First-principles data

Ga2 In1 P3 [Imm2], +2% biaxial strain in the (001) plane by PET-MAD-S 1.6 (machine-learned potential) -> volume 22.4 Å^3/atom
B2 YMg [Pm-3m] by PBEsol -> volume 26.5 Å^3/atom; vs experimental value: volume = 27.20 Å³/atom (diffraction)
S3 Se1 Ti1 W1 [P3m1] by r2SCAN (remark: doubtful: it includes the strain energy of another functional's geometry) -> formation energy per atom -0.96 eV atom⁻¹
Mo3 S8 Ta1 [Imm2], -2.25% biaxial strain in the (010) plane, other dimensions held by GFN1-xTB (tight binding) (remark: doubtful: it relaxed to a cell whose proportions differ from the given one's by over 8%) -> calculated electronic band gap 0.00 eV
Pb5 S1 Te4 [I4/mmm], at 3 GPa by PBEsol -> (V − V_0)/V_0 -5.536 %
Ga1 In1 Se1 Te1 [Ima2], -1% biaxial strain in the (001) plane by PBEsol -> volume 26.3 Å^3/atom
Ge1 Hf1 O7 Y2 [Cm], at 5 GPa by HSE06@PBE -> calculated electronic band gap 3.68 eV
Cr3Si-type Nb3Rh, +0.8% biaxial strain in the (001) plane by PBEsol -> calculated electronic band gap 0.00 eV; vs experimental value: unstrained Nb3Rh (A15, Pm-3n): band gap = 0 eV (a metal, no gap)
Hf1 O8 Si1 Ti2 [Pm], +3% uniaxial strain along [010], other dimensions held by LDA -> calculated direct band gap 1.702 eV
Cr1 Cu1 S2 [R3m], +3% biaxial strain in the (0001) plane by PBEsol+U -> largest local spin magnetic moment μ_spin 3.193 μ_B; vs experimental value: unstrained Cr1 Cu1 S2 (R3m): ordered moment = 2.37 μB (for Cr, by neutron diffraction)
Hf2 O6 Ti1 [C222] by PBEsol -> frequency of the lowest Γ-point optical mode (negative values denote imaginary frequencies) 12.85 1/cm
Ba2 Hf1 O6 Pb1 [P4/mmm] by r2SCAN+SOC (remark: doubtful) -> reciprocal of the direction-averaged inverse hole effective mass 0.563 m_e
GeInSb3Te7 [P3m1] by rev-vdW-DF2 -> volume 31.3 Å^3/atom
Al2 As2 In1 P1 [Cm] by PET-OMat-S (machine-learned potential) -> formation energy per atom -0.42 eV atom⁻¹
h-ScN by PBE (remark: without LO-TO splitting) -> top zone-centre optical mode 500 1/cm; vs experimental value: ScN (Fm-3m): highest zone-centre phonon = 340.7 cm⁻¹ (film, spectroscopic ellipsometry)
AgAlO2 [R3m], at 1.5 GPa by LDA -> electron effective mass m* 0.36 m_e
Nb3Ge [Pm-3m] by PBE -> volume 17.2 Å^3/atom; vs experimental value: Nb3Ge (Pm-3n): volume = 17.25 Å³/atom (diffraction)
hawleyite (CdS) by HSE06@PBE -> calculated electronic band gap 2.03 eV; vs experimental value: band gap = 2.5 eV (cubic, direct)
Ge1 S4 Sn1, isolated sheet, on the lattice of SnGeSe4 by LDA -> ionization energy 7.18 eV
Al1 Ga1 In2 N4 [Pmm2] by PBE -> volume 13.0 Å^3/atom
AuCu3-type ScIn3 [Pm-3m] by r2SCAN+SOC -> Poisson's ratio (Voigt–Reuss–Hill average) 0.328, longitudinal wave velocity of the polycrystalline aggregate 3.704 km/s, v_t (polycrystal) 1.876 km/s, θ_D^el 221.0 K
Pb3ZrTi2O9 [Pm], -1.6% uniaxial strain along [001] by PBEsol -> unit cell dimension a 5.832 Å, unit-cell edge length b 3.978 Å, c 8.786 Å, volumetric mass density 8.034 g cm⁻³, nearest-neighbor distance averaged over all atoms 2.014 Å, minimum first-shell coordination distance d_min of Ti 1.754 Å
Ga3 Ni5 Pb2 [Cmcm] by PBE -> net magnetic moment μ 0.00 μB/atom
Fe3 Ni1 Pd1 Pt1 [P3m1] by EAM (force field) -> second-order elastic constant C44 55.84 GPa, Poisson's ratio (Voigt–Reuss–Hill average) 0.358, longitudinal wave velocity of the polycrystalline aggregate 4.865 km/s, v_t (polycrystal) 2.288 km/s, θ_D^el 333.8 K
C1 Co2 Se1 [Pmn21] by PBE -> electronic density of states near the Fermi level (within about 0.2 eV) 0.693 states/eV per atom
Ge2 O6 S1 Se1 [Pm] by PBE -> volume 16.6 Å^3/atom
Pb3 S4 Se1 Sn2 [Cm] by PBEsol (remark: doubtful) -> calculated electronic band gap 0.00 eV
O6 Pb2 Sn1 Zr1 [P4mm] by PBEsol -> electron effective mass m* 0.37 m_e
Ga1 Ge1 Sc1 Se4 [I-4m2] by PBEsol -> formation energy per atom -0.72 eV atom⁻¹
Ba2AgSb [Fm-3m], +1% biaxial strain in the (110) plane, other dimensions held by HSE06@PBE -> calculated direct band gap 0.955 eV
MoTe2, sheet, +1% biaxial strain in its plane by rev-vdW-DF2 -> calculated direct band gap 1.049 eV
C1 N1 Nb2 [R-3m], -0.5% biaxial strain in the (10-10) plane by PBEsol -> unit cell dimension a 3.130 Å, c 15.27 Å, volumetric mass density 8.182 g cm⁻³, nearest-neighbor distance averaged over all atoms 2.181 Å, minimum first-shell coordination distance d_min of C 2.157 Å, longest C bond length in the first coordination shell 2.162 Å